Simulation summary

compound  symmetry  system  method  result  lab value
MgZn2As2O8  P2_1/c  -  HSE06  formation energy per atom -1.7 eV per atom  -
SrGeSe2  Pmc2_1  -  r2SCAN  formation energy per atom -1.3 eV per atom  -
niobium chromium germanide (NbCrGe)  P-62m  -  PBEsol  shear modulus G 105 GPa; Young's modulus of elasticity 271 GPa  -
calcium aluminum oxide (Ca3Al2O6)  R-3m  -  r2SCAN+rVV10  mass density 2.99 g/cc; energy above the lowest-energy combination of other phases 109 meV atom⁻¹; energy of cohesion 6.08 eV per atom  Ca3Al2O6 (cubic, Pa-3): density = 3.038 g/cm³ (298 K)
CrCuTeO6  P4_2nm  -  r2SCAN+U  mass density 6.07 g/cc; energy above the lowest-energy combination of other phases 48 meV atom⁻¹; density of states at the Fermi level 0.22 per eV per atom  -
tantalum chromium carbide (Ta2Cr2C3)  C2/m  (101) surface plane  r2SCAN  surface energy γ 2.0 J/m^2  -
intermetallic YPt2In (10-12)  P6_3/mmc  -  r2SCAN  E_vac − EF 3.8 eV  -
InCu2BS4  I-4  -  r2SCAN  net magnetic moment μ 0.0 μB per atom  -
Fe7W6 mu phase  -  -  r2SCAN, with independent particles  film extinction coefficient at 193 nm 2.69; n_film(193 nm) 1.27  -
alpha-CrCdO4  -  -  HSE06+D3  volume 14 Å3/atom  volume = 14.29 Å³/atom (diffraction)
intermetallic Zr2CoNi  Amm2  -  r2SCAN  formation energy per atom -0.3 eV per atom  -
Mo2Fe2MgO8Cl2  C2/m  -  r2SCAN+U  Λ50 (r2SCAN+U phonon BTE, 300 K) 11.9 nm; four-phonon scattering fraction for heat-carrying modes at 300 K from the Boltzmann transport equation with r2SCAN+U 16.0 %  -
aluminum sulfide (AlS)  R3m  -  HSE06+D3  net magnetic moment μ 0.0 μB per atom  -
In2SbTe  P4/mmm  -  r2SCAN  formation energy per atom -0.3 eV per atom  -
ordered In0.25Al0.75N  Cm  -  a calculation of effective masses (r2SCAN on HSE06's structure, without spin-orbit coupling)  energy separation between the highest and second-highest valence bands at the VBM k-point 0.20 eV  -
M-TaYO4  C2/c  temperature: 300  HSE06  HSE06 lattice thermal conductivity κ_lat in the c direction at 300 K from the phonon Boltzmann equation 6.28 W/m-K  -